DFT results

MgSnV₂O₈ in Amm2, #38 by DFT-PBE (remark: doubtful) → reciprocal of the direction-averaged inverse hole effective mass 1.524 m_0
wurtzite aluminum arsenide in P6₃mc, #186 by DFT-PBEsol → GH 38.13 GPa, E_VRH 97.26 GPa, elastic tensor component C11 128.4 GPa, elastic tensor component C12 50.43 GPa, elastic tensor component C13 36.29 GPa [experimental value: AlAs (F-43m): shear modulus = 42.4 GPa, Young's modulus = 116 GPa]
germanium-III by Tersoff (force field) → average volume per atom 21.8 A^3/atom [experimental value: volume = 20.45 Å³/atom (diffraction)]
P (phosphorus), nanosheet by DFT-PBEsol → ionisation energy 6.18 eV
CdO in F-43m, -1% biaxial strain in the (110) plane by DFT-PBEsol → density ρ 6.577 g cm⁻³, mean nearest-neighbour distance 2.191 Å, distance from oxygen to the closest atom in its first coordination shell 2.191 Å, first-shell O bond distance (max.) 2.194 Å, εzz (z normal to the (110) plane) 1.336 % [experimental value: unstrained CdO (rock-salt, Fm-3m): density = 8.15 g/cm³]
W3Ag in P2/m by PET-MAD-S 1.6 (machine-learned potential) → GH 102.0 GPa, E_VRH 266.2 GPa, Hill-averaged Poisson ratio 0.305, longitudinal sound speed in the polycrystalline material 4.644 km/s, shear sound speed (polycrystalline) 2.458 km/s, Debye temperature (elastic) 323.2 K
ordered In₀.₂₅Sc₀.₃₇₅Al₀.₃₇₅N in Pm, #6 by DFT-PBE → computed band-gap energy 1.72 eV
Al3Ga2N5 in R-3m by DFT-PBE → density ρ 5.387 g cm⁻³, mean nearest-neighbour distance 2.067 Å, a-axis length 2.935 Å, unit-cell edge length c 36.01 Å, Al-site bond length averaged over the 6 nearest neighbours 2.055 Å